compound	space group	case	theory	remark	result	experimental value
C15 CaIr₂	-	-	DFT (PBEsol)	-	density 13.42 g/cm3; mean nearest-neighbor separation 2.801 Å; unit-cell edge length a 7.491 Å; ⟨d⟩ from the Ca site to its 16 NNs 3.140 Å	a = 7.53 Å (MgCu2 type)
zinc-blende AlP	F4̄3m, No. 216	-2% equibiaxial strain in (001)	DFT (PBEsol)	-	density 2.404 g/cm3; mean nearest-neighbor separation 2.352 Å; minimum first-shell distance around Al 2.352 Å; largest Al–ligand distance in the first coordination shell 2.352 Å; εzz (z normal to the (001) plane) 2.011 %	unstrained AlP (cubic, F-43m): density = 2.4 g/cm³ (300 K)
trigonal CHfNTi	P3m1, No. 156	-	r2SCAN meta-GGA	-	in-plane ρ0 × λ (⊥ c) 19.33 10⁻¹⁶ Ω m²; c-axis resistivity scaling figure of merit (ρ0λ) 8.200 10⁻¹⁶ Ω m²	-
chalcopyrite-type LiN₂P	-	ε_[100] = -1%, uniaxial	PBEsol on HSE06 bands+SOC	-	orientation-averaged electron mobility at 300 K 307.2 cm2/V·s; electron mobility parallel to the applied stress at 300 K 305.6 cm2/V·s; mean electron mobility transverse to the applied stress at 300 K 308.0 cm2/V·s	-
fluorite-type AuGa₂	-	-	CHGNet 0.3.0 (machine-learned potential)	-	average volume per atom 20.0 Å³ per atom	volume = 18.57 Å³/atom (diffraction)
tetragonal BLiO₄Si	I4̄, No. 82	-	PET-OMAD-S (machine-learned potential)	-	mean κ_lat (T = 300 K) 21.12 W/m-K; κph(300 K) perpendicular to the c axis 21.94 W/m-K; c-axis κ_lat at 300 K 19.49 W/m-K; lattice thermal conductivity (κxx + κyy + κzz)/3 at 300 K with one isotope per element 21.53 W/m-K	-
trigonal CTaTi	P3m1, No. 156	-	PET-OMat-S (machine-learned potential)	-	E_f -0.63 eV atom⁻¹	-
tetragonal MgO₃Zn₂	I4/mmm, No. 139	-2.25% uniaxial deformation along [001], cell otherwise fixed	DFT-LDA	doubtful	hole eff. mass (directional harmonic avg.) 1.074 m0	-